crystal  symmetry  case  functional  remark  compression modulus [GPa]  measured
orthorhombic cobalt monophosphide  -  -  PBE+U  -  186  -
KPb2Cl5  P21/c  -  HSEsol  it relaxed far from the starting structure  25  -
chromite (FeCr2O4)  -  -  rev-vdW-DF2  -  186  bulk modulus = 203.7 GPa (298 K, adiabatic)
L12 scandium trialuminide  -  -  HSE06+D3  -  103  bulk modulus = 91.5 GPa (L12 ordered cubic, 298 K)
TbVO4  I41/amd  -  DFT (LDA)  -  155  bulk modulus = 122 GPa (zircon, powder, 300 K, high-pressure synchrotron XRD)
rock-salt chromium(III) nitride  -  -  MS2  -  272  bulk modulus = 257 GPa (powder, 300 K, synchrotron X-ray diffraction in a large-volume press)
LiLuF4  I41/a  -  r²SCAN+D4  -  95  bulk modulus = 85 GPa (tetragonal I4_1/a, Birch-Murnaghan fit to experimental P-V data)
γ-tritin tetranitride  -  -  RPBE  -  148  bulk modulus = 149 GPa (γ, spinel, equation of state)
RbTi2(PO4)3  R-3c  -  MS2  -  126  bulk modulus = 104 GPa (R-3c, single crystal, high-pressure single-crystal XRD)
CdI2-type cobalt dibromide  -  -  vdW-DF2, Reuss's bound, as under hydrostatic pressure  -  19  bulk modulus = 24.9 GPa
GdAlO3 perovskite  Pnma  -  PBE+D3  -  192  bulk modulus = 203 GPa (perovskite, adiabatic aggregate value)
fcc calcium metal  -  -  RPBE  -  16  bulk modulus = 18.263 GPa (298 K, isothermal)
BaZnF4 (barium zinc fluoride)  Cmc21  -  r²SCAN0, Reuss's bound, as under hydrostatic pressure  -  60  -
rock-salt SrTe  Fm-3m  -  OFR2  -  37  bulk modulus = 40 GPa (powder, high-pressure X-ray diffraction)
titanite-type CaSi2O5  C2/c  -  r²SCAN+D4  -  184  bulk modulus = 178.2 GPa (titanite A2/a, isothermal, A2/a phase stable above about 0.2 GPa, K' fixed at 4, high-pressure X-ray diffraction)
Co2SiO4 (dicobalt silicate)  Pnma  -  PBE0  -  147  bulk modulus = 148.2 GPa (ultrasonic resonance)
diamond-cubic germanium  -  -  BLYP  -  47  bulk modulus = 76.8 GPa
orthorhombic aluminium tungstate  -  -  PBEsol, Reuss's bound, as under hydrostatic pressure  -  52  -
half-Heusler hafnium nickel stannide  F-43m  -  optB86b-vdW  -  136  -
pyrite-type ruthenium oxide  -  -  vdW-DF3-opt2  -  299  bulk modulus = 399 GPa (cubic Pa-3)
V6O13 (hexavanadium tridecaoxide)  C2/m  -  revPBE, Reuss's bound, as under hydrostatic pressure  -  110  -
CsMnBr3 (caesium manganese bromide)  P63/mmc  -  DFT-PBE  -  11  -
Mn3Al2Si3O12  Ia-3d  -  PBE+D3  D3 may have made this false  166  bulk modulus = 171.8 GPa (spessartine, isothermal, powder XRD compression)
Yb2Ti2O7  Fd-3m  -  DFT-r2SCAN  -  210  bulk modulus = 219 GPa (high-pressure X-ray diffraction)
ErPdBi  F-43m  -  optB86b-vdW  -  88  -
orthorhombic OsB2  Pmmn  -  DFT-PBEsol  -  330  bulk modulus = 365 GPa (X-ray diffraction under pressure)
alpha-dilithium oxide  -  -  revPBE+D3  -  93  bulk modulus = 75 GPa (antifluorite (alpha), powder XRD under pressure)
CaZn2  Imma  -  revPBE+D3  -  52  -
periclase (magnesium monoxide)  -  structure relaxed at the r²SCAN level  AFQMC, under hydrostatic pressure  in a supercell of 8 atoms, carried to the infinite crystal by the RPA  158  bulk modulus = 163 GPa (periclase, adiabatic)
chalcopyrite CuGaSe2  I-42d  -  HSE06+D3  -  75  bulk modulus = 71 GPa (chalcopyrite)
rock-salt hafnium(IV) carbide  Fm-3m  -  vdW-DF2  -  217  bulk modulus = 242 GPa (B1 NaCl, 298 K)
gamma′-trinickel aluminide  Pm-3m  -  PBEsol, Reuss's bound at 300 K, on the crystal relaxed again in that  -  194  bulk modulus = 173.9 GPa (single crystal)